Si8C7Ge (Pm), +2% biaxial strain in the (100) plane / GGA-PBEsol / lattice constant a: 5.502 Å / lattice constant b: 3.187 Å / lattice constant c: 10.89 Å / density: 3.376 g/cm³ / mean distance to the nearest neighbour: 1.930 Å / shortest distance from C to its first shell of neighbours: 1.870 Å
CdSeMoO6, free-standing 2D crystal / r²SCAN / calculated band gap: 3.76 eV
Ta3HfC4 (C2/m), +2% (100) biaxial strain, out-of-plane dimension fixed / r²SCAN / mean distance to the nearest neighbour: 2.262 Å / shortest distance from Ta to its first shell of neighbours: 2.248 Å / longest distance from Ta to its first shell of neighbours: 2.292 Å
ordered Hf0.75Zr0.25Se2 (C2/m), atomic ordering with P-3m1 symmetry / rev-vdW-DF2 (remark: doubtful: it includes the strain energy of another functional's geometry) / energy relative to the C2/m order: 0.082 meV/atom
ZrGeTe (P4/nmm) / MACE-MPA-0 (machine-learned potential) (remark: doubtful: it relaxed to a cell whose proportions differ from the given one's by over 8%) / volume: 21.6 Å³/atom [experiment: volume = 21.42 Å³/atom (diffraction)]
NbZrSrKO6 (P42/mmc) / r²SCAN / electron effective mass: 0.53 m_e
CaLi2GeO4 (I-42m) / GGA-PBEsol (remark: without LO-TO splitting) / highest zone-center phonon: 702 cm-1
Mo3O (P-31c) / GGA-PBE (remark: doubtful: it includes the strain energy of another functional's geometry) / formation energy: -0.25 eV/atom
CrMo2Sc (P2/m), (100) biaxial strain, ε = +1% / GGA-PBEsol / longest distance from Cr to its first shell of neighbours: 2.744 Å / strain normal to the (100) plane: -1.115 %
Ti3NbSi2Ge2 (Pmmm) / GGA-PBEsol / longest distance from Ti to its first shell of neighbours: 2.954 Å
SnNi2Hf2 (P4/mbm), +0.75% uniaxial strain parallel to [100] / PET-MAD-S 1.6 (machine-learned potential) / energy relative to the unstrained cell: 0.368 meV/atom / uniaxial stress, positive in tension: 0.965 GPa
ordered Ge0.5Si0.5O2 (Fmmm), pressure: 16 GPa / HSE06@PBE / calculated band gap: 6.60 eV
ordered Ga1.5Al0.5O3 (Cm) / DFT-LDA / calculated smallest direct gap: 2.721 eV [experiment: Ga1.5Al0.5O3 (alloy, monoclinic beta, C2/m): band gap = 5.15 eV (film, XPS energy loss onset)]
Ni2RuSi6 (P-3m1), (0001) biaxial strain, ε = +0.8% / GGA-PBEsol / calculated band gap: 0.00 eV
ordered ZrGe0.5Si0.5O4 (P-4m2) / DFT-LDA / electron effective mass: 0.68 m_e
ordered Ge0.25Si0.75 (Fmm2), (100) biaxial strain, ε = -1% / GGA-PBE / longest distance from Ge to its first shell of neighbours: 2.441 Å / strain normal to the (100) plane: 0.478 %
rock-salt CaSe (Fm-3m), +2.25% shear strain between [001] and [110] / GGA-PBEsol / lowest optical phonon at the zone centre (negative if imaginary): 180.6 cm⁻¹ / mean electronic relative permittivity: 5.845 / long-wavelength refractive index (mean over directions): 2.418 [experiment: unstrained CaSe (B1, Fm-3m): refractive index = 2.274 (at 589 nm); unstrained CaSe (rock-salt, Fm-3m): electronic permittivity = 5.1]
TlGaPAs (R3m) / r2SCAN+D3(BJ) (remark: doubtful: it includes the strain energy of another functional's geometry) / formation energy: -0.14 eV/atom
low-temperature Li3AsO4, (001) biaxial strain, ε = +1.5% / GGA-PBE / volume: 11.1 Å³/atom
GeSb2SeTe3 (R3m), (0001) biaxial strain, ε = -0.8% / rev-vdW-DF2 / energy relative to the unstrained cell: 0.841 meV/atom / mean in-plane stress, positive in tension: -0.587 GPa
InBi (Pm-3m) / GGA-PBEsol / density: 9.522 g/cm³ / mean distance to the nearest neighbour: 3.323 Å / lattice constant a: 3.837 Å / shortest distance from Bi to another atom: 3.323 Å
1T-FeCl2, (0001) biaxial strain, ε = -3% / DFT-LDA / density of states within about 0.2 eV of the Fermi level: 0.705 states/eV per atom / mean Fermi velocity: 1.695 10⁵ m/s / spin polarisation near the Fermi level: -100 % / largest spin moment on one atom: 3.418 μB [experiment: unstrained FeCl2 (hexagonal, R-3m): ordered moment = 4.4 μB (for Fe, neutron diffraction)]
HfO2, free-standing 2D crystal, strained -1.2% along both in-plane axes / GGA-PBEsol / electron affinity: 3.29 eV
Li2CdZnF6 (R3) / SevenNet-l3i5 (machine-learned potential) / volume: 11.8 Å³/atom
SnAuCuAg (F-43m) / GGA-PBEsol / volume: 17.1 Å³/atom
CaCdO2 (P4/mmm), +3.6% biaxial strain in the (001) plane, other dimensions held / HSE06@PBE / calculated band gap: 1.37 eV [experiment: unstrained Cd0.5Ca0.5O (alloy, Fm-3m): optical gap = 2.83 eV]
GaSc2N3 (Immm), at the lattice parameters of Sc2InN3 / GGA-PBEsol / mean distance to the nearest neighbour: 2.250 Å / mean distance from the Ga site to its 6 nearest neighbours: 2.254 Å
VPBr, free-standing 2D crystal, strained -1% along both in-plane axes / DFT-LDA (remark: doubtful: the smearing may have much effect on the result) / largest spin moment on one atom: 0.002 μB
HgNi3C (Pm-3m) / LAK / volume: 12.0 Å³/atom
InAg5 (Pmm2) / PET-OMat-S (machine-learned potential) / shear modulus (Hill average): 19.98 GPa / Young's modulus (Hill average): 55.10 GPa / Poisson's ratio (Hill average): 0.379 / longitudinal speed of sound in a polycrystal: 3.264 km/s / transverse speed of sound in a polycrystal: 1.442 km/s / elastic Debye temperature: 182.1 K
ilmenite-type SnMnO3, (0001) biaxial strain, ε = +1.5% / DFT-LDA / largest spin moment on one atom: 4.715 μB
Al2PAs (R3m), +2.4% biaxial strain in the (0001) plane / PET-MAD-S 1.6 (machine-learned potential) (remark: without LO-TO splitting) / highest zone-center phonon: 406 cm-1